formula, space group, case, experimental value, method, remark, result
Cr2PAs, P-6m2, -, -, DFT (LDA), -, electronic density of states near the Fermi level (within about 0.2 eV) 0.670 states/eV per atom; average Fermi velocity 3.366 10⁵ m/s; spin polarisation near the Fermi level 25.98 %; largest local magnetic moment (spin contribution) 2.479 μB
RhAuSn2, P-3m1, -, -, DFT-r2SCAN, -, electronic density of states near the Fermi level (within about 0.2 eV) 0.415 states/eV per atom; average Fermi velocity 8.664 10⁵ m/s
TaNb3As2Bi2, Cm, under biaxial strain of -3% in the (010) plane, -, PET-OMat-S (machine-learned potential), -, cell volume per atom 20.0 Å³ per atom
TiO2, C2/c, -, TiO2 (P42/mnm): volume 10.41 Å³/atom (diffraction), DFT-PBEsol, -, cell volume per atom 16.4 Å³ per atom
Zr6SiGeO16, C2, -, -, DFT-PBE, -, cell volume per atom 11.1 Å³ per atom
Ni2Cu3, C2/m, under biaxial strain of +1.2% in the (001) plane, -, DFT-PBE, -, computed bandgap energy 0.00 eV
PbSbAsO6, P-31c, under biaxial strain of -2.4% in the (0001) plane, -, DFT (LDA), -, electron effective mass m* 0.34 m_e
wurtzite GaP, -, -, "GaP (P63mc): band gap 2.19 eV (nanostructure, film, 10 K, photoluminescence excitation)", HSE03, -, computed bandgap energy 1.91 eV
LiNbO3-type LiTaO3, -, uniaxial strain ∥ [11-20]: +2%, unstrained LiTaO3 (R3c): volume 10.56 Å³/atom (diffraction), PET-MAD-S 1.6 (machine-learned potential), -, cell volume per atom 10.6 Å³ per atom
FeCoPdCu, Pmmm, under biaxial strain of +1.5% in the (001) plane, -, DFT-PBEsol, -, cell volume per atom 12.2 Å³ per atom
PtNiGe, P63/mmc, -, -, DFT-PBEsol, -, cell volume per atom 13.5 Å³ per atom
Cd5ZnS5Se, P2, uniaxial strain ∥ [001]: -3%, -, DFT-r2SCAN, -, computed smallest valence-to-conduction band gap at the same k-point 1.508 eV
Cd5STe4, R3m, -, -, DFT (LDA), -, lattice constant a 4.451 angstrom; unit-cell parameter c 54.55 angstrom; D_calc 5.880 g/cm^3; mean distance to the closest neighbouring atom 2.694 angstrom
HoB2, P6/mmm, "+2% biaxial strain in the (0001) plane, other dimensions held", -, PBE+U, -, average Fermi velocity 6.064 10⁵ m/s; largest local magnetic moment (spin contribution) 3.980 μB; energy relative to the unstrained structure 11.77 meV/atom; direction-averaged in-plane stress σ_ip (positive for tension) 7.890 GPa
MgZn2S2Te, Imm2, -, -, HSE06@PBE, -, computed bandgap energy 1.83 eV
ZrSiGe2, P-4m2, -, -, DFT-PBEsol, -, formation enthalpy 0.34 eV/atom
wurtzite SiGe, -, under biaxial strain of +3% in the (0001) plane, -, SCAN, doubtful: the gap is so narrow that the bands may be inverted, electron effective mass m* 0.13 m_e
TiMoCo2, Fm-3m, -, -, revPBE, -, electronic density of states near the Fermi level (within about 0.2 eV) 0.727 states/eV per atom; average Fermi velocity 3.168 10⁵ m/s; spin polarisation near the Fermi level 43.08 %; largest local magnetic moment (spin contribution) 1.439 μB
Si7C4Ge3, R3m, under biaxial strain of -0.75% in the (0001) plane, -, DFT-PBE, -, cell volume per atom 14.0 Å³ per atom
SnGe3S2Se2, Pm, "+2.4% uniaxial strain along [010], other dimensions held", -, PBEsol0, -, computed bandgap energy 2.13 eV
simple cubic Sb, -, -, -, DFT-PBE, doubtful, electronic density of states near the Fermi level (within about 0.4 eV) 0.487 states/eV per atom
VS2, -, "two-dimensional crystal, uniaxially strained in-plane by +1.5%, normal to a shortest lattice vector", -, DFT (LDA), -, work function 5.67 eV
BaFe2HfO6, R3, -, -, SevenNet-l3i5 (machine-learned potential), -, cell volume per atom 12.9 Å³ per atom
CdSnAs2, P-4m2, -, -, revPBE, -, bulk modulus B_0 47 GPa
LiAlTi2O6, P4/mmm, -, -, SevenNet-0 (machine-learned potential), -, lowest zone-center optical phonon frequency (negative if imaginary) -317.2 cm⁻¹
Zr2InB, P63/mmc, -, -, MACE-MPA-0 (machine-learned potential), without LO-TO splitting, highest-frequency Γ mode without LO–TO splitting 420 cm⁻¹
InGaAl2O6, R32, R32 atomic arrangement with 0% mixed pairs, -, PBEsol+D3(BJ), doubtful: it includes the strain energy of another functional's geometry, formation enthalpy -2.45 eV/atom
AlFeO3, R3c, -, "AlFeO3 (orthorhombic, Pna21): saturation moment per atom 0.08 μB (powder, approximate, spontaneous magnetization per Fe)", SCAN, not the ground state, net magnetic moment μ 1.00 μB per atom
cubic PbHfO3, -, starting symmetry: Pmmm, -, PW91, -, relative energy E_rel (reference: Pm-3m structure) 0.00 meV/atom
SnSiC2, P-4m2, -, -, SevenNet-0 (machine-learned potential), -, formation enthalpy 0.31 eV/atom
Sc5Ga2N7, C2/m, -, -, DFT-PBEsol, -, harmonic mean of the directional hole effective masses 0.417 m_e
WOS, Cmmm, uniaxial strain ∥ [100]: -1%, -, DFT-PBEsol, -, electronic density of states near the Fermi level (within about 0.2 eV) 0.370 states/eV per atom; energy relative to the unstrained structure 1.760 meV/atom; uniaxial tensile stress (negative in compression) -3.554 GPa